DFT results

cubic scandium magnesium zinc sulfide (Sc4MgZnS8) in No. 216 / DFT-PBEsol / cell length a: 10.49 Å / mass density: 3.024 g cm⁻³ / average nearest-neighbor distance: 2.430 Å
MoN in P63/mmc, +2% biaxial strain in the (0001) plane / DFT-PBEsol / cell length a: 2.886 Å / c: 11.18 Å / mass density: 9.060 g cm⁻³ / average nearest-neighbor distance: 2.161 Å / min. Mo–1NN distance: 2.147 Å / longest Mo–X distance (X = first-shell neighbor): 2.202 Å; vs measured: unstrained MoN (hexagonal): density 9.2 g/cm³ (298 K)
palmierite-type Ba3Nb2O8 in No. 166 / DFT-r2SCAN / cell length a: 6.060 Å / c: 21.35 Å / mass density: 5.324 g cm⁻³ / average nearest-neighbor distance: 2.030 Å / longest Ba–X distance (X = first-shell neighbor): 2.782 Å; vs measured: a = 6.048, c = 21.289 Å (diffraction)
cinnabar-type mercury(II) selenide / DFT-PBEsol / cell length a: 4.262 Å / c: 9.690 Å / mass density: 9.137 g cm⁻³ / average nearest-neighbor distance: 2.550 Å / min. Hg–1NN distance: 2.550 Å / longest Hg–X distance (X = first-shell neighbor): 2.550 Å; vs measured: HgSe (zincblende, F-43m): density 8.24 g/cm³
beta′-AgZn in Pm-3m / DFT-r2SCAN / cell length a: 3.142 Å / mass density: 9.274 g cm⁻³ / average nearest-neighbor distance: 2.721 Å / min. Zn–1NN distance: 2.721 Å / longest Zn–X distance (X = first-shell neighbor): 2.721 Å; vs measured: a = 3.156 Å (CsCl type)
monoclinic lanthanum titanium iron silicide (LaTiFe4Si4) in No. 12, -1.5% uniaxial strain parallel to [010] / DFT-PBE / cell length a: 10.29 Å / b: 3.872 Å / c: 7.855 Å / mass density: 5.970 g cm⁻³ / average nearest-neighbor distance: 2.372 Å / min. Si–1NN distance: 2.203 Å
tetragonal ordered Cd0.5Hg0.5Se in No. 115, -3% (001) biaxial strain / DFT-PBE / cell length a: 4.283 Å / c: 6.483 Å / mass density: 6.577 g cm⁻³ / average nearest-neighbor distance: 2.680 Å / min. Se–1NN distance: 2.673 Å / longest Se–X distance (X = first-shell neighbor): 2.698 Å
monoclinic indium gallium aluminum oxide (In2GaAlO6) in No. 8 / DFT-PBE / cell length a: 12.62 Å / b: 3.238 Å / c: 6.030 Å / mass density: 5.748 g cm⁻³ / average nearest-neighbor distance: 1.932 Å / angle between the a and c axes of the conventional cell: 98.16 degrees